compound, symmetry, case, theory, result, lab value
monoclinic Ni2Pt2GeSi3, Pm, -, r²SCAN, average DOS within approximately ±0.2 eV of the Fermi level 0.253 states/eV per atom, -
HfMn6Sn6, P6/mmm, -1.5% uniaxial strain along [0001], PBEsol, average DOS within approximately ±0.4 eV of the Fermi level 0.544 states/eV per atom; electron spin polarization in an energy window around EF -2.38 %; largest on-site spin moment 2.222 μ_B; strain energy per atom 3.277 meV atom⁻¹; uniaxial tensile stress (negative in compression) -4.083 GPa, "unstrained HfMn6Sn6 (P6/mmm): ordered moment = 2.18 μB (powder, for Mn, 2 K, neutron diffraction)"